Calculated properties

Task: estimate the SCAN result for zincblende InP (No. 216).
Answer: harmonic mean of the directional hole effective masses 0.158 m_0
As measured, it has a hole mass of 0.4 m_e (averaged).

Task: estimate the DFT-r2SCAN result for LaAuGe (P63mc) (remark: doubtful).
Answer: N(E) within ~0.2 eV of E_F 0.206 states/eV per atom

Task: estimate the DFT-PBEsol result for zincblende CdSe (No. 216) (-1% biaxial strain in the (001) plane).
Answer: harmonic mean of the directional hole effective masses 0.129 m_0, Voigt–Reuss–Hill shear modulus 15.14 GPa, Hill Young's modulus E_H 41.44 GPa, strain energy 0.857 meV atom⁻¹ and mean in-plane stress σ_∥ (positive = tensile) -0.457 GPa
When CdSe (F-43m) is measured, the Young's modulus is 53 GPa (film, on GaSb (211)B substrate, nanoindentation). When unstrained CdSe (P63mc) is measured, the hole mass is 0.6 m_e (density-of-states) and the shear modulus is 15.3 GPa.

Task: estimate the DFT-r2SCAN result for TaW2 (No. 139).
Answer: ρ × λ (directional average) 10.11 10⁻¹⁶ Ω m², basal-plane resistivity scaling figure of merit (ρ_0λ) 9.502 10⁻¹⁶ Ω m², product of resistivity and electron mean free path along the c direction 11.60 10⁻¹⁶ Ω m², Voigt-Reuss-Hill Poisson ratio ν_VRH 0.305, longitudinal sound velocity v_l (polycrystalline) 4.907 km/s and shear sound speed (polycrystalline) 2.600 km/s

Q: What does DFT-r2SCAN give for ZrNbMoC2 (No. 160)?
A: The basal-plane resistivity scaling figure of merit (ρ_0λ) is 17.39 10⁻¹⁶ Ω m², the product of resistivity and electron mean free path along the c direction is 19.26 10⁻¹⁶ Ω m², the Voigt-Reuss-Hill Poisson ratio ν_VRH is 0.261, the longitudinal sound velocity v_l (polycrystalline) is 7.263 km/s, the shear sound speed (polycrystalline) is 4.129 km/s and the Θ_D (elastic) is 577.4 K.

Task: estimate the DFT-PBEsol result for V (No. 229).
Answer: atomic volume 13.0 Å³/atom
Experiment gives it a volume of 13.89 Å³/atom (diffraction).

Task: estimate the DFT-PBEsol result for alpha-Ti (No. 194) (remark: without LO-TO splitting).
Answer: top zone-centre optical mode 193 cm^-1

Task: estimate the PET-MAD-S 1.6 (machine-learned potential) result for VNbCB (No. 156).
Answer: Voigt–Reuss–Hill shear modulus 175.8 GPa, Hill Young's modulus E_H 429.0 GPa, stiffness matrix element C11 469.7 GPa, stiffness matrix element C12 179.0 GPa, stiffness matrix element C13 127.3 GPa and stiffness matrix element C33 492.0 GPa

Task: estimate the DFT-PBEsol result for HfVMoC2 (No. 160) (on the lattice of TiVMoC2).
Answer: intrinsic resistivity at 300 K 18.3 μΩ·cm

Q: What does DFT-PBEsol give for AlCu3 (P-6m2) (on the lattice of NiCu3)?
A: The calculated energy gap is 0.00 eV.

Task: estimate the HSE06@PBE result for rocksalt CsF.
Answer: calculated energy gap 7.51 eV
Experimentally, it has a band gap of 9.8 eV (single crystal, direct).

Q: What does DFT-PBEsol give for cubic diamond (C) (at 9 GPa)?
A: The Voigt–Reuss–Hill shear modulus is 544.0 GPa, the Hill Young's modulus E_H is 1187 GPa, the stiffness matrix element C11 is 1114 GPa, the stiffness matrix element C12 is 167.8 GPa and the stiffness matrix element C44 is 597.2 GPa.
In the lab, C (Fd-3m) at ambient pressure shows a shear modulus of 534 GPa and a C12 of 124 GPa (single crystal, 300 K). In the lab, C (cubic, Fd-3m) at ambient pressure shows a C11 of 1079 GPa (single crystal) and a C44 of 576 GPa (single crystal). In the lab, C (diamond, Fd-3m) at ambient pressure shows a Young's modulus of 1180 GPa.